{"compound": "Ta2Si (ditantalum silicide)", "space_group": "I4/mcm, tetragonal", "system": "+2% biaxial strain in the (100) plane", "expt.": "unstrained Ta2Si (I4/mcm): band gap 0 eV (metallic, no gap)", "method": "LDA", "computed E_gap [eV]": 0.00}
{"compound": "rock-salt CdS", "space_group": "Fm-3m", "expt.": "CdS (wurtzite, zincblende): band gap 2.42 eV (300 K, direct)", "method": "HSE06+D3(BJ)", "computed E_gap [eV]": 1.25}
{"compound": "Mo2S3Se", "space_group": "P21/m, monoclinic", "expt.": "Mo2S3Se (alloy, P63/mmc): optical gap 1.79 eV (1 layer, photoluminescence)", "method": "HSE06@PBE", "computed E_gap [eV]": 1.29}
{"compound": "O3-NaRhO2", "system": "+1.5% biaxial strain in the (0001) plane", "expt.": "unstrained NaRhO2 (R-3m): band gap 1.8 eV (298 K, UV-vis diffuse reflectance)", "method": "HSE06@PBE", "computed E_gap [eV]": 2.90}
{"compound": "Li2NbBiSe6", "space_group": "R-3, rhombohedral", "method": "PBEsol", "computed E_gap [eV]": 0.00}
{"compound": "3R-tungsten disulfide", "expt.": "optical gap 2.07 eV (3R)", "method": "vdW-DF-C09", "computed E_gap [eV]": 0.87}
{"compound": "PdBr2", "space_group": "C2/c", "system": "+3.6% shear strain between [001] and [010]", "method": "GW (G0W0 from LDA)", "computed E_gap [eV]": 1.51}
{"compound": "NaSnO3", "space_group": "P4mm, tetragonal", "method": "PBEsol", "computed E_gap [eV]": 0.00}